Calculated properties

1. orthorhombic BeTiSi (space group Pnma), (0 1 2) face: r2SCAN work function Φ 4.4 eV
2. rhombohedral InZn2S4 (space group R-3m), (0001) face: r²SCAN+rVV10 work function Φ 7.1 eV
3. SrCaPd (space group Pnma), (102) surface: r2SCAN work function Φ 2.7 eV
4. hexagonal Ru8B3 (space group P63/mmc), (0001) face: r2SCAN work function Φ 4.5 eV
5. tetragonal InZnPt2Ba2 (space group P-4m2), (0 0 1) face: r2SCAN work function Φ 1.9 eV
6. cubic GaTc2V (space group Fm-3m), (2 2 1) face: r²SCAN+rVV10 work function Φ 4.5 eV
7. hexagonal W3CsTe3 (space group P63/m), (10-10) face: r²SCAN+rVV10 work function Φ 2.6 eV
8. monoclinic InLa4KTe4 (space group P2/m), (1 1 3) face: r²SCAN+rVV10 work function Φ 3.3 eV
9. Pt6Sb (space group P63/m), (11-20) surface: r2SCAN work function Φ 5.1 eV
10. hexagonal Al6Co3ScSi2 (space group P6/mmm), (0001) face: r2SCAN work function Φ 4.2 eV
11. cubic TaZr3N4 (space group Pm-3m), (1 1 0) face: PBEsol work function Φ 2.5 eV
12. rhombohedral Ga3Ni3Ge2 (space group R3m), (11-20) face, no spin: r2SCAN work function Φ 4.8 eV
13. tetragonal Al2AuRu (space group P4/mmm), (1 0 2) face: r2SCAN work function Φ 4.8 eV
14. orthorhombic CoMnTi (space group Imma), (1 2 1) face: r2SCAN work function Φ 4.2 eV
15. Mo2AuN (space group P-3m1), (0001) surface: r2SCAN work function Φ 5.1 eV
16. 1T''-vanadium(IV) telluride, (2 0 -1) face: r²SCAN+rVV10 work function Φ 5.2 eV [experimental value: VTe2 (P-3m1): work function = 4.7 eV (film, 1 layer, (001) face, 300 K, synchrotron photoemission)]
17. tetragonal Ni4ZrAs2 (space group P42/mnm), (2 0 1) face, no spin: LDA work function Φ 4.7 eV
18. rhombohedral Ni2Nd2S (space group R-3m), (01-15) face: r2SCAN work function Φ 3.2 eV
19. rhombohedral V3N2 (space group R-3c), (11-26) face: r2SCAN work function Φ 3.8 eV
20. orthorhombic RhAcSi3 (space group Cmcm), (1 0 1) face: r2SCAN work function Φ 3.7 eV
21. FeB-type HfSi (space group Pnma), (210) surface: r2SCAN work function Φ 4.2 eV
22. rhombohedral CdAgPt2 (space group R-3m), (01-12) face: r²SCAN+rVV10 work function Φ 4.7 eV
23. tetragonal HfBaSbP (space group P4/nmm), (0 0 1) face: r²SCAN+rVV10 work function Φ 4.1 eV
24. ScGeBi (space group Cmcm), (010) surface: r2SCAN work function Φ 4.1 eV
25. trigonal CuPt4B2 (space group P-3m1), (10-10) face: r2SCAN work function Φ 5.3 eV
26. orthorhombic AlNiCu2 (space group Pmma), (0 0 1) face, no spin: r2SCAN work function Φ 4.9 eV
27. ZrPb2 (space group P6222), (0001) surface: r2SCAN work function Φ 3.9 eV
28. tetragonal Cu3MnAs2 (space group P4/nmm), (0 0 1) face: r2SCAN work function Φ 4.8 eV
29. orthorhombic AlSc4N3 (space group Cmcm), (0 0 1) face: r2SCAN work function Φ 2.9 eV
30. tetragonal Ga4Ta2Hf (space group I4/mmm), (1 0 1) face: r2SCAN work function Φ 4.5 eV
31. monoclinic NiZr3Si3 (space group C2/m), (1 0 -1) face, no spin: r2SCAN work function Φ 3.5 eV
32. hexagonal Cr2MnN3 (space group P6322), (11-20) face: r2SCAN work function Φ 5.0 eV